tetragonal Mo3B2 (space group P4/mbm); DFT (PBE); average volume per atom 11 A^3/atom
thortveitite-type Mg2As2O7 (space group C2/m); DFT (PBE); average volume per atom 12 A^3/atom; vs experiment: volume 11.77 Å³/atom (diffraction)
rutile-type SiO2, (001) surface plane, slab thickness = 16.2 Å; HSE06@PBE; valence band maximum below the vacuum level 8.1 eV; vs experiment: SiO2 (amorphous): ionisation energy 9.4 eV
rhombohedral Mg3SeO6 (space group R-3); DFT (PBEsol) (remark: doubtful); formation energy -2.1 eV/atom
monoclinic InGaO3, (100) surface plane, slab thickness = 12.9 Å; DFT (PBE); conduction band minimum below the vacuum level 5.0 eV
rhombohedral GaAlO3 (space group R32); r2SCAN meta-GGA; formation energy -2.7 eV/atom
Zr2TiN3 (space group P2/m), Nb substituting for Zr (site 2 of 3), 25% Nb; WC; density of states within about 0.4 eV of the Fermi energy 0.406 states/eV per atom
Ba2SrSi6N2O12 (space group P3); MACE-MPA-0+D3(BJ) (machine-learned potential); average volume per atom 14 A^3/atom
β-quartz GeO2 (space group P6222); r2SCAN meta-GGA; calculated Eg 4.0 eV; vs experiment: GeO2 (rutile, P42/mnm): band gap 4.68 eV (10 K, optical absorption)
trigonal BaHfS3 (space group P3m1), (11-20) surface plane, slab thickness = 4.4 Å; DFT (PBE); conduction band minimum below the vacuum level 2.6 eV
YNbO4 (space group P21), neutral Nb vacancy, 24-atom cell; DFT (PBE); net μ_spin per cell 3 Bohr magnetons; largest local magnetic moment (spin contribution) 0.521 Bohr magnetons
As4SeS5, sheet; DFT-LDA; electron effective mass 0.75 mₑ